DFT results

Task: estimate the r²SCAN result for Al2InP3 in I-4m2 (at 4 GPa) (remark: without LO-TO splitting).
Answer: highest zone-center phonon 458 cm-1

Task: estimate the HSE03 result for yttrium diboride (YB2) in I4/mmm (remark: without LO-TO splitting).
Answer: highest zone-center phonon 1127 cm-1

Task: estimate the PBEsol result for F6FeTa in Fm-3m (-1% uniaxial strain along [001]) (remark: without LO-TO splitting).
Answer: highest zone-center phonon 587 cm-1

Experimentally, H2KN (P21/m) has a highest zone-centre phonon of 3253 cm⁻¹ (powder, 295 K, ATR FT-IR).
Q: What does r2SCAN+D4 give for H2KN in P21/m (remark: without LO-TO splitting)?
A: The highest zone-center phonon is 3431 cm-1.

Q: What does r²SCAN give for D03 Fe3Ge (-1.2% uniaxial strain along [111]) (remark: without LO-TO splitting)?
A: The highest zone-center phonon is 295 cm-1.

Q: What does PET-OMAD-S (machine-learned potential) give for ordered Sc4ZrZn0.5Hg0.5 in I4/mmm (remark: without LO-TO splitting)?
A: The highest zone-center phonon is 208 cm-1.

In the lab, CuAlO2 (R-3m) shows a highest zone-centre phonon of 773 cm⁻¹ (delafossite 3R, powder, 300 K, Raman spectroscopy).
Task: estimate the LDA result for delafossite cuprous aluminate in R-3m (remark: without LO-TO splitting).
Answer: highest zone-center phonon 775 cm-1

Task: estimate the MACE-MPA-0+D3(BJ) (machine-learned potential) result for ordered CdSn0.5Ge0.5P2 in I-4 (+3.6% biaxial strain in the (100) plane, other dimensions held) (remark: without LO-TO splitting).
Answer: highest zone-center phonon 294 cm-1

Q: What does PBEsol give for ordered Ba0.5Ca0.5ZnGe in P-3m1 (on the lattice of BaCaZn2Sn2) (remark: doubtful: it relaxed to a cell whose proportions differ from the given one's by over 8%; without LO-TO splitting)?
A: The highest zone-center phonon is 171 cm-1.

Q: What does PBE0+SOC give for BeCd2Te4Zn in R3m (remark: without LO-TO splitting)?
A: The highest zone-center phonon is 470 cm-1.

Task: estimate the LDA result for In3NaP2Te2 in P-4m2 (remark: without LO-TO splitting).
Answer: highest zone-center phonon 314 cm-1

Q: What does SevenNet-0 (machine-learned potential) give for vanadium digermanide (VGe2) in I4/mmm (remark: without LO-TO splitting)?
A: The highest zone-center phonon is 195 cm-1.

Q: What does PET-MAD-S 1.6 (machine-learned potential) give for Li2Ga in Cmcm (+1% uniaxial strain along [010]) (remark: without LO-TO splitting)?
A: The highest zone-center phonon is 410 cm-1.

Task: estimate the PBEsol result for As4SnTl2Zn in I-42m (on the lattice of ZnIn2SnAs4) (remark: without LO-TO splitting).
Answer: highest zone-center phonon 232 cm-1

Q: What does HSE06 give for BeO2Rb2 in Ibam (remark: without LO-TO splitting)?
A: The highest zone-center phonon is 795 cm-1.

Task: estimate the HSE06 result for Ir5Ni in P4/mmm (-2% biaxial strain in the (110) plane) (remark: without LO-TO splitting).
Answer: highest zone-center phonon 297 cm-1

Task: estimate the r²SCAN result for Ba4Bi4InTl3 in Cm (on the lattice of Ba4Tl3InSb4) (remark: without LO-TO splitting).
Answer: highest zone-center phonon 119 cm-1

Task: estimate the r²SCAN result for Pb3S5SeSn3 in Cm (-0.75% biaxial strain in the (100) plane) (remark: without LO-TO splitting).
Answer: highest zone-center phonon 237 cm-1

Q: What does PET-OMat-S (machine-learned potential) give for ordered Mg0.25Zn0.75Se in P3m1 (remark: without LO-TO splitting)?
A: The highest zone-center phonon is 307 cm-1.

Q: What does PBEsol give for GePd5Sn in P4/mmm (remark: without LO-TO splitting)?
A: The highest zone-center phonon is 251 cm-1.

Task: estimate the r²SCAN result for Cd2Hg4STe5 in P3m1 (+1.5% uniaxial strain along [1-100]) (remark: without LO-TO splitting).
Answer: highest zone-center phonon 262 cm-1

Q: What does BEEF-vdW give for PtRhVW in Pmmm (remark: without LO-TO splitting)?
A: The highest zone-center phonon is 229 cm-1.

Task: estimate the HSE06 result for CuFr5O2Te in P4/mmm (-1% biaxial strain in the (110) plane) (remark: without LO-TO splitting).
Answer: highest zone-center phonon 604 cm-1

Q: What does r²SCAN give for RbScTe2 in P63/mmc (-0.8% biaxial strain in the (0001) plane) (remark: without LO-TO splitting)?
A: The highest zone-center phonon is 250 cm-1.